Calculations on FeCo2Pt3Ni2 intermetallic [P4mm] with EAM (force field) (remark: doubtful: it relaxed to a cell whose proportions differ from the given one's by over 8%) yield a polycrystalline shear modulus in the Voigt-Reuss-Hill approximation of 56.06 GPa, a modulus of elasticity (Hill average) of 154.7 GPa, a C11 of 285.1 GPa, a C12 of 189.9 GPa, a C13 of 204.9 GPa and a C33 of 210.8 GPa. Calculations on Ru4IrCo5 intermetallic [P3m1] with MACE-MPA-0 (machine-learned potential) yield a polycrystalline shear modulus in the Voigt-Reuss-Hill approximation of 133.8 GPa, a modulus of elasticity (Hill average) of 343.4 GPa, a C11 of 496.7 GPa, a C12 of 180.5 GPa, a C13 of 146.1 GPa and a C33 of 447.4 GPa. Calculations on Co5Pd intermetallic [P-3m1] with MEAM (force field) yield a polycrystalline shear modulus in the Voigt-Reuss-Hill approximation of 90.46 GPa, a modulus of elasticity (Hill average) of 237.9 GPa, a C11 of 335.0 GPa, a C12 of 152.5 GPa, a C13 of 145.2 GPa and a C33 of 374.6 GPa. Calculations on Cs4CuAg3O4 (cesium copper silver oxide) [Fmm2] with HSE06 yield a polycrystalline shear modulus in the Voigt-Reuss-Hill approximation of 8.66 GPa, a modulus of elasticity (Hill average) of 23.10 GPa, a ΔH_mix relative to CsAgO (I4/mmm) and CsCuO (I4/mmm) of 0.092 meV/atom, a Voigt-Reuss-Hill Poisson ratio ν_VRH of 0.335, a polycrystalline P-wave velocity of 2.634 km s⁻¹ and a polycrystalline transverse sound velocity of 1.313 km s⁻¹. Calculations on TiSn4Se10 (titanium tin selenide) [P-3m1] with rVV10 yield a polycrystalline shear modulus in the Voigt-Reuss-Hill approximation of 17.19 GPa, a modulus of elasticity (Hill average) of 44.30 GPa, a C11 of 95.19 GPa, a C12 of 28.03 GPa and a C13 of 18.83 GPa. With SevenNet-0 (machine-learned potential), we obtain for RuNi2Cu2 intermetallic [R-3m] a polycrystalline shear modulus in the Voigt-Reuss-Hill approximation of 46.59 GPa, a modulus of elasticity (Hill average) of 127.7 GPa, a C11 of 237.3 GPa, a C12 of 133.3 GPa, a C13 of 115.7 GPa and a C33 of 276.6 GPa. With MACE-MPA-0 (machine-learned potential), we obtain for CrW5B8 (chromium tungsten boride) [C2] a polycrystalline shear modulus in the Voigt-Reuss-Hill approximation of 184.9 GPa, a modulus of elasticity (Hill average) of 470.5 GPa, a highest zone-center phonon frequency of the computed cell of 755.3 1/cm, a ΔH_mix relative to Cr3B4 (Immm) and W3B4 (Immm) of 8.433 meV/atom, a Voigt-Reuss-Hill Poisson ratio ν_VRH of 0.272 and a polycrystalline P-wave velocity of 6.656 km s⁻¹. With EAM (force field), we obtain for Ni6Co2Cu3Al intermetallic [Immm] a polycrystalline shear modulus in the Voigt-Reuss-Hill approximation of 63.10 GPa, a modulus of elasticity (Hill average) of 165.4 GPa, a highest zone-center phonon frequency of the computed cell of 333.4 1/cm, a ΔH_mix relative to Ni6Cu5Al (Immm) and Ni6Co5Al (Immm) of 5.737 meV/atom, a Voigt-Reuss-Hill Poisson ratio ν_VRH of 0.310 and a polycrystalline P-wave velocity of 5.266 km s⁻¹. Calculations on ScMnGe [P4/nmm] with r2SCAN (remark: doubtful) yield a polycrystalline shear modulus in the Voigt-Reuss-Hill approximation of 68.27 GPa, a modulus of elasticity (Hill average) of 164.2 GPa, a C11 of 162.3 GPa, a C12 of 72.97 GPa, a C13 of 40.41 GPa and a C33 of 196.7 GPa. Calculations on MgCa4TeS4 [Immm] with SevenNet-0 (machine-learned potential) yield a polycrystalline shear modulus in the Voigt-Reuss-Hill approximation of 24.23 GPa, a modulus of elasticity (Hill average) of 62.76 GPa, a highest zone-center phonon frequency of the computed cell of 275.5 1/cm, a Voigt-Reuss-Hill Poisson ratio ν_VRH of 0.295, a polycrystalline P-wave velocity of 5.229 km s⁻¹ and a polycrystalline transverse sound velocity of 2.818 km s⁻¹. Calculations on AgInTeSe [Pc] with PET-OMat-S (machine-learned potential) yield a polycrystalline shear modulus in the Voigt-Reuss-Hill approximation of 13.17 GPa, a modulus of elasticity (Hill average) of 35.55 GPa, a highest zone-center phonon frequency of the computed cell of 185.3 1/cm, a ΔH_mix relative to AgInSe2 (Pna21) and AgInTe2 (Pna21) of 7.414 meV/atom, a Voigt-Reuss-Hill Poisson ratio ν_VRH of 0.349 and a polycrystalline P-wave velocity of 3.192 km s⁻¹. With PET-OMat-S (machine-learned potential), we obtain for MnFeCoPt intermetallic [P4mm] a polycrystalline shear modulus in the Voigt-Reuss-Hill approximation of 60.27 GPa, a modulus of elasticity (Hill average) of 160.2 GPa, a C11 of 232.2 GPa, a C12 of 77.94 GPa, a C13 of 152.2 GPa and a C33 of 190.6 GPa. With PET-OMAD-S+D3(BJ) (machine-learned potential), we obtain for Be2Cd5ZnS4Te4 [Cm] a polycrystalline shear modulus in the Voigt-Reuss-Hill approximation of 19.58 GPa, a modulus of elasticity (Hill average) of 52.87 GPa, a highest zone-center phonon frequency of the computed cell of 549.1 1/cm, a ΔH_mix relative to Cd3BeS2Te2 (Pm) and Zn3BeS2Te2 (Pm) of -8.546 meV/atom, a Voigt-Reuss-Hill Poisson ratio ν_VRH of 0.350 and a polycrystalline P-wave velocity of 3.958 km s⁻¹. With PET-OMAD-S (machine-learned potential), we obtain for Sc3IrRh2Sn3 [P-62m] a polycrystalline shear modulus in the Voigt-Reuss-Hill approximation of 46.07 GPa, a modulus of elasticity (Hill average) of 123.2 GPa, a C11 of 205.9 GPa, a C12 of 110.6 GPa, a C13 of 108.6 GPa and a C33 of 122.3 GPa. Calculations on V7Sn intermetallic [I4/mmm] with MACE-MPA-0 (machine-learned potential) yield a polycrystalline shear modulus in the Voigt-Reuss-Hill approximation of 49.53 GPa, a modulus of elasticity (Hill average) of 134.9 GPa, a C11 of 229.0 GPa, a C12 of 129.9 GPa, a C13 of 131.3 GPa and a C33 of 223.0 GPa. With PET-MAD-S 1.6 (machine-learned potential), we obtain for Hf4Zr2S3 (hafnium zirconium sulfide) [P-1] a polycrystalline shear modulus in the Voigt-Reuss-Hill approximation of 70.96 GPa, a modulus of elasticity (Hill average) of 179.4 GPa, a highest zone-center phonon frequency of the computed cell of 374.6 1/cm, a ΔH_mix relative to Zr2S (P-3m1) and Hf2S (P-3m1) of 5.745 meV/atom, a Voigt-Reuss-Hill Poisson ratio ν_VRH of 0.264 and a polycrystalline P-wave velocity of 4.876 km s⁻¹. Calculations on KFr3Br3Cl [Amm2] with r2SCAN yield a polycrystalline shear modulus in the Voigt-Reuss-Hill approximation of 5.56 GPa, a modulus of elasticity (Hill average) of 14.55 GPa, a ΔH_mix relative to Fr3KBr4 (Cmmm) and Fr3KCl4 (Cmmm) of 5.860 meV/atom, a Voigt-Reuss-Hill Poisson ratio ν_VRH of 0.309, a polycrystalline P-wave velocity of 2.145 km s⁻¹ and a polycrystalline transverse sound velocity of 1.127 km s⁻¹. With HSE06, we obtain for cubic SnBaO3 (remark: doubtful: two programs disagree under PBEsol) a polycrystalline shear modulus in the Voigt-Reuss-Hill approximation of 102.1 GPa, a modulus of elasticity (Hill average) of 251.6 GPa, a Voigt-Reuss-Hill Poisson ratio ν_VRH of 0.232, a polycrystalline P-wave velocity of 6.377 km s⁻¹, a polycrystalline transverse sound velocity of 3.766 km s⁻¹ and a θ_D from elastic constants of 515.1 K. Experimentally, it has a shear modulus of 99.9 GPa (ceramic, 298 K, 95% dense), a Young's modulus of 244 GPa (cubic, ceramic, 298 K, about 95% dense), a Poisson's ratio of 0.22 (cubic, ceramic), a longitudinal speed of sound of 6.37 km/s (at 95% of full density, at room temperature, by ultrasonic pulse-echo, on a polycrystal), a transverse speed of sound of 3814 m/s, or 3.814 km/s (ceramic, 95% dense, ultrasonic pulse-echo) and a Debye temperature of 497 K (cubic, single crystal, calorimetric). Calculations on Ti3SiC [Pnma] with PET-OMAD-S (machine-learned potential) yield a polycrystalline shear modulus in the Voigt-Reuss-Hill approximation of 103.7 GPa, a modulus of elasticity (Hill average) of 252.7 GPa, a Voigt-Reuss-Hill Poisson ratio ν_VRH of 0.218, a polycrystalline P-wave velocity of 7.887 km s⁻¹, a polycrystalline transverse sound velocity of 4.736 km s⁻¹ and a θ_D from elastic constants of 660.1 K. Calculations on V2Pd5 intermetallic [C2/c] with MEAM (force field) yield a polycrystalline shear modulus in the Voigt-Reuss-Hill approximation of 59.44 GPa, a modulus of elasticity (Hill average) of 163.1 GPa, a Voigt-Reuss-Hill Poisson ratio ν_VRH of 0.372, a polycrystalline P-wave velocity of 5.306 km s⁻¹, a polycrystalline transverse sound velocity of 2.396 km s⁻¹ and a θ_D from elastic constants of 329.7 K. Calculations on Mg3Lu4Co2 intermetallic [P2/m] with PET-OMat-S (machine-learned potential) yield a polycrystalline shear modulus in the Voigt-Reuss-Hill approximation of 25.16 GPa, a modulus of elasticity (Hill average) of 64.26 GPa, a highest zone-center phonon frequency of the computed cell of 238.4 1/cm, a Voigt-Reuss-Hill Poisson ratio ν_VRH of 0.277, a polycrystalline P-wave velocity of 3.351 km s⁻¹ and a polycrystalline transverse sound velocity of 1.862 km s⁻¹. Calculations on VCu4Ru4 intermetallic [I4/mmm] with MACE-MPA-0 (machine-learned potential) yield a polycrystalline shear modulus in the Voigt-Reuss-Hill approximation of 65.26 GPa, a modulus of elasticity (Hill average) of 176.7 GPa, a C11 of 303.4 GPa, a C12 of 131.1 GPa, a C13 of 169.8 GPa and a C33 of 259.9 GPa. Calculations on Cs2AlH4F [P4/mmm] with HSE06 yield a polycrystalline shear modulus in the Voigt-Reuss-Hill approximation of 13.51 GPa, a C33 of 64.18 GPa, a C44 of 15.24 GPa, a ΔH_mix relative to Cs2AlF5 (P4/mmm) and Cs2AlH5 (P4/mmm) of 24.08 meV/atom, a Voigt-Reuss-Hill Poisson ratio ν_VRH of 0.151 and a polycrystalline P-wave velocity of 3.188 km s⁻¹. With MEAM (force field), we obtain for Ti3Co2 intermetallic [P4/mmm] a polycrystalline shear modulus in the Voigt-Reuss-Hill approximation of 84.82 GPa, a modulus of elasticity (Hill average) of 215.0 GPa, a C11 of 289.3 GPa, a C12 of 66.26 GPa, a C13 of 120.4 GPa and a C33 of 198.9 GPa.